Calculated properties

We ran HSE12s on Sc$_{3}$As$_{2}$ (scandium arsenide) (R$\bar{3}$m) and found that its volume is 23 Å³/atom. As measured, Sc3As2 (Pnma) has a volume of 20.49 Å³/atom (diffraction). When ScNi$_{2}$P$_{2}$ (scandium nickel phosphide) (P$\bar{3}$m1) is calculated with vdW-DF-C09, the volume is 14 Å³/atom. When ScRhPt₂ (P4/mmm) (ε_[100] = +2%, uniaxial) is calculated with DFT-r2SCAN, the volume is 16 Å³/atom. We ran DFT-r2SCAN on YLu3Zr2P6 (Amm2) (+1.5% biaxial strain in the (010) plane) and found that its volume is 21 Å³/atom. When Ni$_{5}$Al intermetallic (Cmmm) (-4.5% uniaxial strain along [001]) is calculated with MACE-MPA-0 (machine-learned potential), the volume is 11 Å³/atom. We ran DFT-PBEsol on In$_{2}$AlGaN$_{3}$As (Pm) and found that its volume is 15 Å³/atom. When Ti$_{3}$CN$_{2}$ (Cm) is calculated with DFT-r2SCAN, the volume is 10 Å³/atom. When InAlP$_{2}$ (indium aluminum phosphide) (P$\bar{4}$m2) (at 2 GPa) is calculated with SevenNet-0 (machine-learned potential), the volume is 23 Å³/atom. We ran PET-OMAD-S (machine-learned potential) on anatase TiO2 (I41/amd) and found that its volume is 11 Å³/atom. Experimentally, TiO2 (I41/amd) has a volume of 11.37 Å³/atom (298 K, diffraction). We ran DFT-HSE06 on MnFeNiGa (F-43m) (remark: doubtful) and found that its volume is 13 Å³/atom. When MgZnS$_{2}$ (magnesium zinc sulfide) (I$\bar{4}$2d) (+1% uniaxial strain along [110]) is calculated with PET-OMat-S (machine-learned potential), the volume is 22 Å³/atom. We ran DFT-PBEsol on SrPdCuGe2 (I-4m2) (at 16 GPa) and found that its volume is 16 Å³/atom. When Cu$_{2}$AlGaS$_{4}$ (copper aluminum gallium sulfide) (I$\bar{4}$) is calculated with DFT (LDA), the volume is 18 Å³/atom. When Na$_{3}$WO$_{3}$F$_{3}$ (R3) (+1.2% uniaxial strain along [0001]) is calculated with DFT-r2SCAN, the volume is 13 Å³/atom. We ran DFT-HSE06 on KHTe (P2$_{1}$/m) and found that its volume is 32 Å³/atom. We ran DFT (LDA) on BAl$_{2}$PAs$_{2}$ (I$\bar{4}$m2) and found that its volume is 18 Å³/atom.